Simulation summary

r²SCAN gives hexagonal copper monobromide (P63/mmc, hexagonal) a volume of 22.3 Å³/atom. As measured, CuBr (F-43m) has a volume of 23.09 Å³/atom (diffraction). r2SCAN+rVV10 gives monoclinic LaAuBr6 (C2, monoclinic) (spin polarisation off) a volume of 34.6 Å³/atom. r2SCAN+rVV10 predicts that Cs2PdBr5 (I4/mmm) has a volume of 36.5 Å³/atom. r2SCAN+U gives tetragonal TlCoF4 (P4/nmm, tetragonal) a volume of 15.9 Å³/atom. PBE gives tetragonal LaIr4B4 (P42/n, tetragonal) (spin polarisation off) a volume of 13.2 Å³/atom. Experimentally, LaIr4B4 (P42/n) has a volume of 12.99 Å³/atom (diffraction). PBE gives orthorhombic RbNaPtP2 (Cmcm, orthorhombic) a volume of 24.9 Å³/atom. HSE06 predicts that tetragonal La2TaSbO8 (I-4, tetragonal) has a volume of 14.2 Å³/atom. r²SCAN predicts that monoclinic KMoF4 (C2/c, monoclinic) has a volume of 15.8 Å³/atom. r²SCAN predicts that orthorhombic CsEuNb2O7 (Pmm2, orthorhombic) has a volume of 15.6 Å³/atom. HSEsol predicts that orthorhombic InAlSnCl6 (Pna21, orthorhombic) has a volume of 29.3 Å³/atom. r2SCAN+rVV10 gives monoclinic Ba2SiTe4 (P21/m, monoclinic) a volume of 37.1 Å³/atom. r2SCAN+U predicts that tetragonal Ni2InOF5 (I41md, tetragonal) has a volume of 12.0 Å³/atom. PBE gives MgCl2 (Pnnm) (no spin) a volume of 22.5 Å³/atom. Measurements on MgCl2 (P-3m1) find a volume of 22.68 Å³/atom (diffraction). PBE predicts that Na5AlO4 (Pmmn) has a volume of 14.1 Å³/atom. When Na5AlO4 (Pbca) is measured, the volume is 13.29 Å³/atom (diffraction). r2SCAN+rVV10 predicts that monoclinic Lu3O3ICl2 (C2/m, monoclinic) has a volume of 20.1 Å³/atom. r²SCAN gives monoclinic CaCrSiO4 (C2/c, monoclinic) a volume of 12.4 Å³/atom. PBE gives M-yttrium orthotantalate a volume of 12.5 Å³/atom. As measured, YTaO4 (P2/c) has a volume of 12.22 Å³/atom (diffraction). r2SCAN+U+rVV10 gives orthorhombic Li7V2O2Cl9 (Immm, orthorhombic) a volume of 16.5 Å³/atom. r²SCAN gives tetragonal neptunium(V) fluoride (I4/m, tetragonal) a volume of 15.9 Å³/atom. r²SCAN predicts that tetragonal Zr2FeCoIr4B2 (P4/mbm, tetragonal) has a volume of 13.1 Å³/atom. r2SCANh predicts that triclinic Sr3N2(CN2)2 (P-1, triclinic) has a volume of 15.9 Å³/atom. r2SCAN+rVV10 gives LiCdAlF6 (R-3) a volume of 11.6 Å³/atom. r²SCAN gives UCoAs2 (P4/nmm) a volume of 18.1 Å³/atom. When UCoAs2 (P4/nmm) is measured, the volume is 17.95 Å³/atom (diffraction). r²SCAN gives orthorhombic NdSmO3 (Ibca, orthorhombic) a volume of 16.8 Å³/atom.